Computed values

tetragonal ordered Mg0.6Cd0.4Se (I-4m2, tetragonal) by HLE17 -> computed electronic band gap 2.43 eV
rhombohedral CsNa2Au3Bi2 (R-3m, rhombohedral) by rev-vdW-DF2 (remark: doubtful: it relaxed to a cell whose proportions differ from the given one's by over 8%) -> computed electronic band gap 0.07 eV
tetragonal ordered Mg0.5Zn0.5S0.5Se0.5 (P-4m2, tetragonal), +3% biaxial strain parallel to (001) by r²SCAN0 -> computed Eg (direct) 4.050 eV
rhombohedral ordered Cd0.2Hg0.8S0.6Te0.4 (R3m, rhombohedral) by PET-MAD-S 1.6 (machine-learned potential) -> second-order elastic constant C44 10.83 GPa, Hill-averaged Poisson ratio 0.360, polycrystalline longitudinal sound velocity 2.997 km s⁻¹, polycrystalline shear wave velocity 1.402 km s⁻¹, θD from elastic constants 151.9 K
BeHg4Se5 (I-4) by PET-OMat-S+D3(BJ) (machine-learned potential) -> heat of formation -0.26 eV atom⁻¹
B2NP (P-4m2), +2.4% biaxial strain in the (001) plane by GFN1-xTB (tight binding) -> computed electronic band gap 2.84 eV
trigonal ordered Cs0.5Rb0.5Te0.5Se0.5 (P3m1, trigonal) by PET-OMAD-S (machine-learned potential) -> Hill shear modulus 7.07 GPa, VRH-averaged elastic modulus E 18.03 GPa, second-order elastic constant C11 26.81 GPa, second-order elastic constant C12 13.96 GPa, second-order elastic constant C13 5.98 GPa, second-order elastic constant C33 19.06 GPa
tetragonal Au2HgSiS4 (I-42m, tetragonal) by r2SCAN -> lowest optical-branch frequency at the BZ center (negative for an imaginary mode) -44.74 1/cm
cubic Zr6AuSn (Pm-3, cubic) by LDA -> density of states within about 0.4 eV of the Fermi energy 0.882 states/eV per atom
Ga5Si (P-62m), on the lattice of Al5Si by WC -> density of states within about 0.2 eV of the Fermi energy 0.391 states/eV per atom
tetragonal Li3Hg2In3Te8 (P-4, tetragonal) by PBEsol -> electron band mass 0.11 m_e
tetragonal TaRu2Pt (I-4m2, tetragonal) by r²SCAN-L -> V/N 15.1 Å^3/atom
rhombohedral ordered Ba0.5Ca0.5F (R-3m, rhombohedral), uniaxial [11-20] strain of -0.8% by PBEsol -> V/N 25.5 Å^3/atom
hexagonal Ru2Si (P-62m, hexagonal), using the Co2Si cell parameters by PBEsol -> lowest optical-branch frequency at the BZ center (negative for an imaginary mode) 154.4 1/cm
rhombohedral HgCd2S2Se (R3m, rhombohedral) by HISS+SOC -> computed Eg (direct) 1.214 eV, hole effective mass (harmonic mean over directions) 0.264 m_e, Hill shear modulus 19.08 GPa, VRH-averaged elastic modulus E 51.89 GPa, second-order elastic constant C11 89.27 GPa, second-order elastic constant C12 51.65 GPa
rhombohedral HYSe2 (R3m, rhombohedral) by PET-OMat-S (machine-learned potential) -> lowest optical-branch frequency at the BZ center (negative for an imaginary mode) -1086 1/cm
tetragonal Mn2As (P4/nmm, tetragonal), uniaxial [100] strain of +1% by PBEsol -> V/N 13.1 Å^3/atom [lab value: unstrained Mn2As (P4/nmm): volume = 14.86 Å³/atom (diffraction)]
orthorhombic KScTi2O6 (Imm2, orthorhombic) by HSE06 -> computed Eg (direct) 3.927 eV, hole effective mass (harmonic mean over directions) 0.935 m_e
orthorhombic HfGe (Cmcm, orthorhombic) by r²SCAN+SOC (remark: doubtful: it includes the strain energy of another functional's geometry) -> heat of formation -0.67 eV atom⁻¹
orthorhombic In2SnTeO8 (Cmmm, orthorhombic), at 4 GPa by r²SCANh -> computed Eg (direct) 2.573 eV
tetragonal SrAuPtSi2 (I-4m2, tetragonal), using the SrAuCuSi2 cell parameters by r2SCAN -> phonon-induced electrical resistivity parallel to the basal plane at 300 K 33.59 uOhm cm, c-axis ρe-ph at 300 K 22.85 uOhm cm, electron-phonon interaction constant lambda 0.679, 300 K electron mean free path 5.248 nm
WZ GaAs, +3% (11-20) biaxial strain, out-of-plane dimension fixed by WC -> computed electronic band gap 0.00 eV [lab value: unstrained GaAs (F-43m): band gap = 1.4 eV (300 K)]
orthorhombic BrCl (Cmcm, orthorhombic), -1% biaxial strain parallel to (100) by TASK -> computed Eg (direct) 2.647 eV
tetragonal Sr2NiO2F2 (I4/mmm, tetragonal) by MACE-MPA-0 (machine-learned potential) -> Hill shear modulus 41.55 GPa, VRH-averaged elastic modulus E 103.8 GPa, second-order elastic constant C11 128.9 GPa, second-order elastic constant C12 69.44 GPa, second-order elastic constant C13 32.95 GPa, second-order elastic constant C33 103.9 GPa
rhombohedral PdPtBr6 (R-3, rhombohedral) by PBEsol -> V/N 24.3 Å^3/atom
orthorhombic NiCu2Sn (Amm2, orthorhombic) by PBEsol (remark: without LO-TO splitting) -> highest phonon wavenumber at q = 0 (without LO–TO splitting) 240 1/cm
monoclinic BaAsBS4 (C2/m, monoclinic) by PBEsol -> electron band mass 0.82 m_e
orthorhombic ordered SrRu2SiAs0.5P0.5 (Amm2, orthorhombic) by HSE06 -> heat of formation -0.89 eV atom⁻¹
monoclinic RbNaZnS2 (C2/c, monoclinic) by BEEF-vdW -> electron band mass 0.28 m_e
trigonal ordered ZnS0.25Se0.25Te0.5 (P3m1, trigonal) by SevenNet-l3i5 (machine-learned potential) -> heat of formation -0.57 eV atom⁻¹
rhombohedral SrMgNiGa (R3m, rhombohedral) by HSE06 -> density of states within about 0.2 eV of the Fermi energy 0.453 states/eV per atom, average Fermi velocity 6.292 10⁵ m/s
MgSc2Te4 (R-3m) by rVV10 -> second-order elastic constant C13 16.94 GPa, second-order elastic constant C33 52.93 GPa, second-order elastic constant C44 14.39 GPa, Hill-averaged Poisson ratio 0.254